First-principles data

Q: What does optB88-vdW give for neutral Ag_{Zn} (next to 11 Zn) in HfAgZn₁₄ in Amm2 (32-atom cell)?
A: The D(E) averaged from about 0.4 eV below to about 0.4 eV above EF is 0.289 states/eV per atom.

Task: estimate the DFT-HSE06 result for Cs₂PbCl₂Br₂(100) surface in I4/mmm (5.6 Å film).
Answer: computed Eg 4.3 eV

Q: What does r2SCAN+D3(BJ) give for CaSnO₃ in R3̄?
A: The computed largest eigenvalue gap in the neighborhood of the Fermi level is 3.795 eV and the computed ε(lowest unoccupied) − ε(highest occupied) is 3.795 eV.
As measured, it has a band gap of 4.4 eV (powder, optical absorption).

Task: estimate the r2SCAN+D3(BJ)-ATM result for the (010) surface of UMoC2 in Pnma (7.9 Å film).
Answer: D(E) averaged from about 0.2 eV below to about 0.2 eV above EF 1.243 states/eV per atom

Task: estimate the r2SCAN+SOC result for AlB2-type YB₂ in P6/mmm.
Answer: D(E) averaged from about 0.4 eV below to about 0.4 eV above EF 0.298 states/eV per atom

Task: estimate the DFT-PBEsol result for Co_{Si} in TaSi₂ in P3₂12 (1 in 18).
Answer: energy of substitution 1.3 eV

Task: estimate the HSE12s result for neutral Rh_{La} in LaYRh₄Si₄ in P4/mmm (40-atom cell).
Answer: D(E) averaged from about 0.4 eV below to about 0.4 eV above EF 0.316 states/eV per atom

Q: What does DFT-PBEsol give for Sc substituting for Ti in a sheet of TiCl2 (1 in 12)?
A: The work function Φ is 4.3 eV.

Task: estimate the DFT-HSE06 result for a two-dimensional structure of MnSn₂O₂Cl₂ in C2/m (1 layer) (remark: not the ground state).
Answer: electron affinity (EA) 3.1 eV

Task: estimate the DFT-r2SCAN result for Sc₆GeSe₂S₃(010) surface in C2/m (11.2 Å film).
Answer: work function Φ 3.0 eV

Task: estimate the DFT-HSE06 result for Y₂CuO₄(110) surface in Cmce (7.4 Å film).
Answer: work function Φ 4.6 eV

Q: What does DFT-PBEsol give for Cd_{Al} (next to 3 Al, 2 Ni and 3 Pt) in PtNi₃Cu₂Al₄ in P3m1 (1 in 16)?
A: The energy of substitution is 1.5 eV.

Q: What does HISS+SOC give for WN₂(112̄0) surface in P6₄22 (6.8 Å film) (remark: doubtful: so small a gap may close between the k-points)?
A: The computed Eg is 0.1 eV.

Task: estimate the DFT-r2SCAN result for ordered Ba₀.₅Sr₀.₅AlNbO₅ in C2.
Answer: mean atomic volume 14 A^3/atom

Task: estimate the SCAN result for ordered Hf₀.₅Ti₀.₅O₂ in Pnc2.
Answer: computed largest eigenvalue gap in the neighborhood of the Fermi level 3.623 eV and computed ε(lowest unoccupied) − ε(highest occupied) 3.623 eV
When Hf0.5Ti0.5O2 (orthorhombic, Pbcn) is measured, the optical gap is 3.42 eV (film, annealed, indirect allowed transition, XPS Hf:Ti 0.38:0.62, optical absorption).

Q: What does DFT-PBEsol give for Ca3As2P in P-62m?
A: The D(E) averaged from about 0.4 eV below to about 0.4 eV above EF is 0.115 states/eV per atom.

Task: estimate the HISS result for a sheet of SbBO3.
Answer: computed largest eigenvalue gap in the neighborhood of the Fermi level 5.665 eV and computed ε(lowest unoccupied) − ε(highest occupied) 5.665 eV

Q: What does WC give for neutral V_{Y} in YRhPtSi₂ in P4/nmm (40-atom cell)?
A: The D(E) averaged from about 0.4 eV below to about 0.4 eV above EF is 0.355 states/eV per atom.

Task: estimate the B3PW91 result for Cu₂ZnSiSSe₃ in P1.
Answer: computed largest eigenvalue gap in the neighborhood of the Fermi level 2.035 eV and computed ε(lowest unoccupied) − ε(highest occupied) 2.035 eV

Task: estimate the DFT-PBEsol result for Y3AuZn2Al2Ga in Amm2.
Answer: computed Eg 0.0 eV

Q: What does DFT-HSE06 give for a neutral Nb interstitial in NbTi2Si2C5 in P3m1 (30-atom cell, from the pure elements) (remark: doubtful: it includes the strain energy of another functional's geometry)?
A: The defect formation enthalpy ΔHf is -0.9 eV.

Q: What does MACE-MPA-0 (machine-learned potential) give for neutral S_{Te} (site 5 of 7) in ordered WS₀.₂₅Te₁.₇₅ in Pm (24-atom cell, from the pure elements) (remark: doubtful: it includes the strain energy of another functional's geometry)?
A: The defect formation enthalpy ΔHf is -0.9 eV.

Q: What does DFT-r2SCAN give for MgIrCoAl(110) surface in F4̄3m (4.2 Å film) (remark: doubtful: it includes the strain energy of another functional's geometry)?
A: The surface formation energy is 1.6 J/m^2.

Task: estimate the rVV10 result for a sheet of Bi2S2Se in R-3m (2 layers).
Answer: IP 6.2 eV

Task: estimate the r2SCAN+SOC result for LaIr₂PdAl₄(101̄0) surface in R3̄m (3.7 Å film).
Answer: work function Φ 3.8 eV

Q: What does DFT-HSE06 give for BaInAlTe₄(101) surface in P4/nbm (8.1 Å film)?
A: The electron affinity (EA) is 3.7 eV.

Q: What does vdW-DF2 give for neutral V_{Pd} in PdBiS in P2₁3 (24-atom cell)?
A: The D(E) averaged from about 0.4 eV below to about 0.4 eV above EF is 0.364 states/eV per atom.

Q: What does DFT-HSE06 give for Ba2SrPd in Immm (remark: doubtful)?
A: The average Fermi velocity is 3.330 10⁵ m/s.

Task: estimate the DFT-HSE06 result for Nb₂Pt(101) surface in I4/mcm (12.0 Å film) (remark: doubtful: it includes the strain energy of another functional's geometry).
Answer: surface formation energy 2.6 J/m^2

Task: estimate the DFT-r2SCAN result for neutral Snᵢ in SnSi₄CGe₄ in I4̄m2 (50-atom cell).
Answer: D(E) averaged from about 0.4 eV below to about 0.4 eV above EF 0.176 states/eV per atom

Task: estimate the DFT-PBEsol result for Mn_{Fe} (next to 3 Co, 6 Fe and 3 Ni) in Fe₂Co₅Ni₃ in P3m1 (16.7% Mn) (remark: doubtful).
Answer: unit-cell edge length a 2.455 Å, cell parameter along the c axis 19.99 Å, average of the 12 shortest interatomic distances from the doping site 2.442 Å and change in average atomic volume -0.157 %

Task: estimate the r2SCAN+SOC result for neutral Te_{Sn} (site 2 of 2) in PbSn₃Te₄ in Cmmm (32-atom cell, from the pure elements) (remark: doubtful: it includes the strain energy of another functional's geometry).
Answer: defect formation enthalpy ΔHf 1.3 eV